Crystal; Space group; System; expt.; Method; Remark; Theoretical band gap [eV]
tetragonal Ru₂NiAl; P4/mmm; -; -; HSE06; -; 0.0
monoclinic ordered Si₁.₅Ge₀.₅C₃; Cm; -1.2% uniaxial strain along [100]; -; GFN1-xTB (tight binding); -; 1.1
O2BrF; Cc; at 3 GPa; -; rev-vdW-DF2; -; 2.2
tetragonal Ba₄SbAsBr₂; I4̄m2; -; -; r²SCAN0; -; 2.0
tetragonal BaMg₂AgSi; I4mm; +3% biaxial strain in the (001) plane; -; PBEsol; -; 0.0
Mg2Ir3Ga; R-3m; on the lattice of Mg2Co3Ga; -; AM05; -; 0.0
rutile copper(II) fluoride; P4₂/mnm; -; -; HSE06; -; 0.0
monoclinic FeSi (iron monosilicide); P2₁/c; +1.6% uniaxial strain along [100]; unstrained FeSi (B20, P213): band gap 0.06 eV (approximate value); PBEsol+DMFT; -; 0.0
Ca4AgAuO6; Cmcm; at 20 GPa; -; HSE06; -; 2.5
monoclinic CoNiCu₄Al₄; Cm; at 4.5 GPa; -; WC; -; 0.0
tetragonal NiPdAuZn₃; I4/mmm; -1.5% biaxial strain in the (110) plane; -; HSE06; -; 0.0
rhombohedral AgGaS₂ (silver gallium sulfide); R3m; -; AgGaS2 (chalcopyrite, I-42d): band gap 2.69 eV (300 K, direct); r²SCAN; -; 1.1
monoclinic BaVI₄; P2/m; -; -; DSH; -; 4.5
bixbyite indium oxide; -; -; band gap 2.8 eV (cubic, direct); vdW-DF2; -; 1.1
CdTe; P42/mnm; +1.12% shear strain between [001] and [110]; unstrained CdTe (zincblende, F-43m): band gap 1.4 eV; HSE06; -; 1.6
tetragonal CuAgB₂Se₄; I4̄; +1.5% biaxial strain in the (001) plane; -; LDA; -; 1.5
monoclinic LuTaS₄; P2/m; -; -; HSE06+D3(BJ); -; 0.6
orthorhombic TiNbCo₂Cu; Pmc2₁; -; -; r²SCAN+rVV10; -; 0.0
hexagonal Fe₂Si (diiron silicide); P6̄2m; -; -; SCAN; -; 0.0
cubic CoCu₄In; F4̄3m; -0.8% biaxial strain in the (001) plane; -; r²SCAN; -; 0.0
hexagonal CdGa₂SiO₆; P6̄m2; -; -; r²SCAN+D4; -; 0.0
rhombohedral BaLi₄As₂; R3̄m; -; -; r²SCAN+rVV10; -; 1.0
AlB3N2As2; Pmm2; -; -; EV93; doubtful: the gap is so narrow that the bands may be crossed or inverted; 0.1
rhombohedral WSiC₂; R3m; -; -; r²SCAN+rVV10; -; 0.0
Au (gold); -; -1.2% uniaxial strain along [110]; unstrained Au (Fm-3m): band gap 0 eV (a metal, no gap); HSE06; -; 0.0
ZrRu5Si4; P4/mmm; +2.25% shear strain between [001] and [100]; -; mBEEF; -; 0.0
monoclinic NbV₇B₈; C2; +3% biaxial strain in the (001) plane, other dimensions held; -; HSE06; -; 0.0
tetragonal Mg₂ZrTiO₆; P4/mmm; -; -; GW (G0W0@r²SCAN); -; 1.7
monoclinic Mg₂PbZnTe₄; Pm; -; -; PBEsol; -; 0.7
B8 magnesium telluride; -; +1% uniaxial strain along [11-20]; unstrained MgTe (phase not stated): band gap 3.5 eV (approximate); HSE06; -; 1.4
monoclinic Cd₂LuSbO₆; C2/m; on the lattice of Ca2LuSbO6; -; TASK; -; 3.0
Pd4Al; I4/m; -; -; r²SCAN; -; 0.0